First-principles data

HISS predicts that Co5Al4Si (space group P4/mmm) (remark: doubtful) has a volume of 11.1 Å³/atom.
DFT-LDA predicts that Sc4TeS2 (space group Cmcm) (remark: doubtful: it includes the strain energy of another functional's geometry) has a formation energy of -1.67 eV/atom.
mBEEF predicts that Hf3Ga3Al2 (space group Pmmm) has a formation energy of -0.47 eV/atom.
HSE gives ordered Hg0.5Zn0.5Se (space group R3m) a computed band gap of 0.76 eV.
N12 gives FePtNi2Si5 (space group Imm2) a net magnetic moment of 0.02 μB/atom.
MEAM (force field) predicts that C2Si3 (space group Imma) (at 1.5 GPa) (remark: doubtful: it relaxed to a cell whose proportions differ from the given one's by over 8%) has a volume of 12.5 Å³/atom.
HSEsol gives L12 PuAl3 a density of states within about 0.4 eV of the Fermi level of 0.548 states/eV per atom and a largest spin moment on one atom of 5.053 μB.
BLYP predicts that La2Cr2CSi2 (space group I4/mmm) (at 4 GPa) has a density of states within about 0.2 eV of the Fermi level of 0.869 states/eV per atom.
optB86b-vdW gives Mo3Se4Te2 (space group P3m1) (at 2 GPa) a computed smallest direct gap of 0.891 eV.
GGA-PBEsol predicts that TiMoPdSi3 (space group Amm2) (on the lattice of TiMoNiSi3) has a density of states within about 0.2 eV of the Fermi level of 0.703 states/eV per atom.
HSE predicts that Sr3RuFe2O9 (space group P-3m1) (-0.5% biaxial strain in the (11-20) plane) has a net magnetic moment of 0.80 μB/atom.
GGA-PBEsol gives InGa2BSb4 (space group R3m) a volume of 27.3 Å³/atom.
HSE predicts that B7As3Sb4 (space group R3) (biaxially strained by -3.6% in the (0001) plane) has a computed smallest direct gap of 2.304 eV, a hole mass (harmonic mean over directions) of 0.240 m_e and a mean in-plane stress, positive in tension of -13.57 GPa.
LAK gives HfPt2S6 (space group P-31m) a hole mass (harmonic mean over directions) of 0.723 m_e.
rigid-ion Morse (force field) predicts that BaMg2Si2O7 (space group C2/c) (+1% uniaxial strain along [100]) has an energy relative to the unstrained cell of 0.269 meV/atom and a uniaxial stress, positive in tension of 0.646 GPa.
GGA-PBEsol gives Fe2Co4AlSi (space group P4/nmm) (using the Fe2Co4AlGa cell parameters) a density of states within about 0.4 eV of the Fermi level of 0.826 states/eV per atom, a spin polarisation near the Fermi level of -52.94 % and a largest spin moment on one atom of 2.765 μB.
Experimentally, WCo3 (P63/mmc) has a volume of 11.69 Å³/atom (diffraction). r²SCAN predicts that WCo3 (space group Pm-3n) has a volume of 11.8 Å³/atom.
HSE gives Pt3C (space group P6322) a computed band gap of 0.00 eV.
r2SCAN+SOC gives BaPdMnGa (space group R3m) a net magnetic moment of 1.00 μB/atom.
r2SCAN-L predicts that Co2Ni2Cu (space group R3m) has a computed band gap of 0.00 eV.
Measurements on C13H10N4O5 (C2) find a volume of 9.89 Å³/atom (120 K, diffraction). r2SCAN+D3(BJ) predicts that C13H10N4O5 (space group C2) has a volume of 9.5 Å³/atom.
r2SCAN+D3(BJ) gives P8Se11O (space group P1) a formation energy of -0.18 eV/atom.
r2SCAN+rVV10 gives Pb3In2O6 (space group I4/mmm) (remark: doubtful: it includes the strain energy of another functional's geometry) a formation energy of -1.39 eV/atom.
PET-OMat-S (machine-learned potential) predicts that Ni2Pt7 (space group Fmmm) has a volume of 14.6 Å³/atom.